La12AgTa3O28 in P2/m
functional: r2SCANh
cell volume per atom: 14.8 A^3/atom

Mg4CsSb3 in P4/mmm, tetragonal
functional: r2SCAN+rVV10
cell volume per atom: 31.6 A^3/atom

Hf2PdS4 in C2/m, monoclinic
functional: r2SCAN
cell volume per atom: 20.7 A^3/atom

IrCaGe in P4/nmm, tetragonal
functional: r2SCAN
cell volume per atom: 20.2 A^3/atom

Nb13Ba4RbO22 in I4mm, tetragonal
functional: r2SCAN
cell volume per atom: 13.7 A^3/atom

Hg3Cs2C22 in Cmcm, orthorhombic
functional: r2SCAN
cell volume per atom: 14.2 A^3/atom

Ac2BaO4 in Pnma, orthorhombic
functional: r2SCAN
cell volume per atom: 19.3 A^3/atom

TaSrO2N in P212121, orthorhombic
functional: HSE06+D3
cell volume per atom: 12.7 A^3/atom

Pt4B in P4/nmm, tetragonal
functional: r2SCAN
cell volume per atom: 13.9 A^3/atom

Mo2Ti3N6 in R-3m, rhombohedral
functional: r2SCAN
cell volume per atom: 10.3 A^3/atom

Mg6Cd6Sn12BiP23 in P1
functional: HSEsol
cell volume per atom: 25.0 A^3/atom

Ni2Na3O6 in C2/m, monoclinic
functional: r2SCAN
cell volume per atom: 10.1 A^3/atom

HfAs2O7 in P21
functional: r2SCAN
cell volume per atom: 16.2 A^3/atom

TlSr2MnMoReO12 in C2/c
functional: r2SCAN
cell volume per atom: 15.4 A^3/atom

Bi2Ti2LaNaO2 in P4/nmm, tetragonal
functional: r2SCAN+rVV10
cell volume per atom: 20.4 A^3/atom

RuSbAs in P21/c, monoclinic
functional: r2SCAN
cell volume per atom: 19.1 A^3/atom

GaInO3 in Pnma, orthorhombic
functional: r2SCAN
cell volume per atom: 10.5 A^3/atom
experiment: GaInO3 (P63/mmc): volume 11.42 Å³/atom (diffraction)

Sc3GeSi4 in P-6, hexagonal
functional: PBEsol
cell volume per atom: 16.6 A^3/atom

Lu2BaTe4 in Pnma, orthorhombic
functional: r2SCAN
cell volume per atom: 34.5 A^3/atom
experiment: volume 33.78 Å³/atom (293 K, diffraction)

Al5In6Cu12TlS24 in C2, monoclinic
functional: r2SCANh
cell volume per atom: 20.1 A^3/atom

Ti6Pd7Al16 in I4mm
functional: r2SCAN
cell volume per atom: 15.7 A^3/atom

V2Hf3Si3 in P63/mcm, hexagonal
functional: r2SCAN
cell volume per atom: 16.1 A^3/atom

AlLiGeSe4 in I-4, tetragonal
functional: r2SCAN+rVV10
cell volume per atom: 24.9 A^3/atom

Tl2In3Re5O20 in C2/c
functional: r2SCAN
cell volume per atom: 17.9 A^3/atom

MgCaCl4 in I41/a, tetragonal
functional: r2SCAN+rVV10
cell volume per atom: 23.7 A^3/atom

Pd3As2P4 in Pbca, orthorhombic
functional: r2SCAN
cell volume per atom: 17.5 A^3/atom

Na2Ge2O5 in P21/c, monoclinic
functional: HSE06
cell volume per atom: 14.4 A^3/atom

alpha-V2Zn2O7
functional: r2SCAN
cell volume per atom: 13.2 A^3/atom
experiment: V2Zn2O7 (C2/m): volume 12.71 Å³/atom (diffraction)

AcP in Fm-3m
functional: r2SCAN
cell volume per atom: 31.5 A^3/atom

W3VNi4O16 in C2, monoclinic
functional: r2SCAN
cell volume per atom: 10.3 A^3/atom

MgCu2SiSe4 in Pmn21, orthorhombic
functional: r2SCAN+rVV10
cell volume per atom: 21.7 A^3/atom
experiment: volume 21.98 Å³/atom (293 K, diffraction)

Mg26ThB54 in P6/mmm, hexagonal
functional: r2SCAN
cell volume per atom: 9.8 A^3/atom